DFT (PBEsol) predicts that a substitutional bromine impurity at the selenium site (next to 4 Cd) in ordered Mg0.2Cd0.8Se (space group I-4, no. 82) (site fraction 1/15) has a computed width of the largest electronic gap close to EF of 0.868 eV and a computed energy gap between occupied and unoccupied states of 0.000 eV.

r2SCAN+D3(BJ) predicts that ordered SnSSe0.75Te0.25 (space group Pm, no. 6) has a lattice constant a of 6.536 Å, a b of 3.784 Å and a unit cell dimension c of 12.31 Å.

DFT (r2SCAN) predicts that a (001) slab of Co4 Mg1 Sn6 (space group I-42m, no. 121) (t_film = 4.7 Å) has a mean NN distance of 2.594 Å, a film thickness measured between the outermost atomic centers of 4.112 Å and a minimum nearest-neighbour distance of 2.463 Å.

hybrid DFT (HSE06) predicts that the (010) surface of TaWMo2 (space group Imm2) (6.7 Å film) has a N(E) within ~0.2 eV of EF of 0.787 states/eV per atom.

hybrid DFT (HSE06) gives a neutral selenium-on-sulfur antisite (site 3 of 3) in Cd1 S5 Se1 Zn5 (space group R3, no. 146) (48-atom host supercell) a computed width of the largest electronic gap close to EF of 2.889 eV and a computed energy gap between occupied and unoccupied states of 2.889 eV.

PET-MAD-S 1.6 (machine-learned potential) predicts that Sc4 Zn1 Zr1 (space group P4/mmm, no. 123) has a volume of 22.8 A^3/atom.

DFT (r2SCAN) predicts that the neutral technetium vacancy in Cl6 Cs1 Tc1 (space group R-3m, no. 166) (32-atom host supercell) has a N(E) within ~0.4 eV of EF of 1.179 states/eV per atom.

BEEF-vdW gives a (110) slab of Ga2 Pd1 Ru1 (space group Fm-3m, no. 225) (t_film = 8.5 Å) a WF of 4.93 eV.

hybrid DFT (HSE06) gives C3 Nb3 Ta1 W2 (space group P3m1, no. 156) a N(E) within ~0.4 eV of EF of 0.303 states/eV per atom.

DFT (PBEsol) predicts that Ir1 La2 Pd3 Sn4 (space group P-4m2, no. 115) has a lattice constant a of 4.509 Å and a unit cell dimension c of 10.79 Å.

r2SCAN+rVV10 gives a (110) slab of columbite titanium(IV) oxide (t_film = 7.0 Å) a computed energy gap of 3.29 eV. Measurements on TiO2 (Pbcn) find a band gap of 3.18 eV (powder, nanostructure, valence-loss EELS and UV-VIS diffuse reflectance).

hybrid DFT (HSE06) gives Al5 As4 Ga1 P2 (space group C2, no. 5) a formation enthalpy of -0.25 eV/atom.

optB88-vdW gives S2 Se2 Sn1 Ti1 (space group Imm2, no. 44) (remark: doubtful: it includes the strain energy of another functional's geometry) a formation enthalpy of -0.82 eV/atom.

DFT-LDA predicts that a (010) slab of Ag2 Cr2 S6 Sb1 (space group C2/m, no. 12) (t_film = 5.4 Å) has a net magnetic moment μ of 0.45 μB/atom.

TM predicts that a (110) slab of Ba1 In1 Pd1 (space group P213, no. 198) (t_film = 10.1 Å) has a N(E) within ~0.2 eV of EF of 0.694 states/eV per atom.

DFT (PBEsol) gives the (100) surface of Ti6IrCo (space group I4/mmm) (8.5 Å film) a net magnetic moment μ of 0.00 μB/atom.

PET-OMat-S (machine-learned potential) gives CsRbH2Br3Cl (space group C2) a bulk modulus K of 9 GPa.

OFR2 predicts that a substitutional tantalum impurity at the niobium site (site 1 of 2) in ordered NbW0.5Mo0.5S4 (space group Pm, no. 6) (site fraction 1/4) has a N(E) within ~0.4 eV of EF of 0.474 states/eV per atom.

hybrid DFT (HSE06) gives a neutral indium-on-titanium antisite in In1 Ti3 (space group Pm-3n, no. 223) (32-atom host supercell) a N(E) within ~0.4 eV of EF of 0.892 states/eV per atom.

HISS gives Fr1 Mn1 Sb1 (space group P4/nmm, no. 129) a computed width of the largest electronic gap close to EF of 1.458 eV, a computed energy gap between occupied and unoccupied states of 1.458 eV and a highest spin magnetic moment among all atomic sites of 4.702 μ_B.

DFT (PBEsol) gives a (010) slab of ordered Cd0.8Hg0.2S0.6Te0.4 (space group Cm, no. 8) (t_film = 4.3 Å) an electron affinity of 3.67 eV.

HSE12s+SOC gives a (100) slab of Fr1 Li1 Po1 (space group P4/nmm, no. 129) (t_film = 10.3 Å) an ionization potential (IP) of 3.43 eV.

AM05 predicts that a neutral nickel-on-magnesium antisite in B1 Mg2 Ni3 (space group R-3m, no. 166) (24-atom host supercell) has a N(E) within ~0.4 eV of EF of 0.598 states/eV per atom.

DFT (r2SCAN) gives Ag1 Co1 Nb1 Ru1 (space group Pmmm, no. 47) a N(E) within ~0.4 eV of EF of 0.556 states/eV per atom, an electron spin polarization in an energy window around EF of -16.06 % and a highest spin magnetic moment among all atomic sites of 1.493 μ_B.

DFT (r2SCAN) gives the (010) surface of CaPtSi (space group Pnma) (4.3 Å film) a surface formation energy of 0.92 J m⁻².

hybrid DFT (HSE06) gives a neutral La vacancy in KLaTi2O6 (space group Imm2) (40-atom cell) a computed width of the largest electronic gap close to EF of 2.544 eV, a computed energy gap between occupied and unoccupied states of 0.000 eV, a total spin moment ms of the cell of 2.999 μ_B and a highest spin magnetic moment among all atomic sites of 0.219 μ_B.

PET-OMAD-S (machine-learned potential) gives CaYTeSe (space group R3m) a volume of 26.4 A^3/atom.

DFT (r2SCAN) predicts that a (010) slab of Ag1 Al2 Mg1 Sr1 (space group Imm2, no. 44) (t_film = 4.5 Å) has a WF of 3.01 eV.

hybrid DFT (HSE06) gives a neutral copper-on-nickel antisite (site 2 of 4) in Al6 Cu1 Ni4 Rh1 (space group Amm2, no. 38) (24-atom host supercell) a N(E) within ~0.4 eV of EF of 0.275 states/eV per atom.

MACE-MPA-0 (machine-learned potential) gives Fe1 Ge4 La2 (space group Amm2, no. 38) (remark: without LO-TO splitting) a highest Γ-point phonon frequency of 263 cm^-1.

OFR2 predicts that a (001) slab of Au3 Ca2 Pd2 (space group C2/m, no. 12) (t_film = 19.2 Å) has a WF of 4.28 eV.

DFT (PBEsol) predicts that Co1 La2 Ru3 (space group R-3m, no. 166) has a N(E) within ~0.4 eV of EF of 1.351 states/eV per atom, an electron spin polarization in an energy window around EF of -23.43 % and a highest spin magnetic moment among all atomic sites of 0.865 μ_B.